{"compound": "low-temperature monoclinic CsH2O4P", "method": "PBE", "remark": "without LO-TO splitting", "highest phonon wavenumber at q = 0 (without LO–TO splitting) [cm-1]": 2737, "lab value": "highest zone-centre phonon 2680 cm⁻¹ (80 K, Raman)"}
{"compound": "Ga5InSeTe5", "system": "isolated sheet, +0.75% biaxial strain in its plane", "method": "PBEsol", "remark": "doubtful", "ionisation energy [eV]": 5.26}
{"compound": "C5Nb2V2W", "space_group": "R-3m, no. 166", "method": "PET-OMAD-S (machine-learned potential)", "atomic volume [A^3/atom]": 10.0}
{"compound": "AsIn2P", "space_group": "P-4m2, no. 115", "system": "+1.5% shear strain between [110] and [001]", "method": "PBEsol", "E_strain [meV/atom]": 0.704, "tangential stress [GPa]": 0.555}
{"compound": "ScNbO4", "space_group": "P-4m2", "method": "LAK", "reciprocal of the direction-averaged inverse hole effective mass [m₀]": 1.335}
{"compound": "AlIn3P4", "space_group": "P-43m, no. 215", "system": "+1% uniaxial strain along [110]", "method": "PBEsol", "lowest zone-center optical phonon frequency (negative if imaginary) [cm-1]": 64.53}
{"compound": "GeSiTiW", "space_group": "Pmm2, no. 25", "method": "PET-MAD-S 1.6 (machine-learned potential)", "lowest zone-center optical phonon frequency (negative if imaginary) [cm-1]": 99.51}
{"compound": "WC3O8", "space_group": "C2", "method": "PBEsol", "calculated bandgap [eV]": 0.00}
{"compound": "AuMgSn", "space_group": "F-43m, no. 216", "system": "on the lattice of MgCuSn", "method": "PET-OMAD-S (machine-learned potential)", "remark": "without LO-TO splitting", "highest phonon wavenumber at q = 0 (without LO–TO splitting) [cm-1]": 270}
{"compound": "B2Ba2HgO6", "space_group": "R-3m, no. 166", "system": "at 5 GPa", "method": "PBE", "remark": "doubtful", "reciprocal of the direction-averaged inverse hole effective mass [m₀]": 1.349}
{"compound": "GeO6Si2", "space_group": "C222, no. 21", "system": "at 6 GPa", "method": "rigid-ion Morse (force field)", "atomic volume [A^3/atom]": 14.3}
{"compound": "O4SiSn", "space_group": "P2, no. 3", "method": "SevenNet-l3i5+D3(BJ) (machine-learned potential)", "Hill shear modulus [GPa]": 14.09, "aggregate Young's modulus Y (VRH) [GPa]": 35.46, "Poisson's ratio from the Hill-averaged bulk and shear moduli": 0.258, "longitudinal wave velocity of the polycrystalline aggregate [km/s]": 3.307, "transverse wave speed cT in a polycrystalline solid [km/s]": 1.887, "θD from elastic constants [K]": 254.6}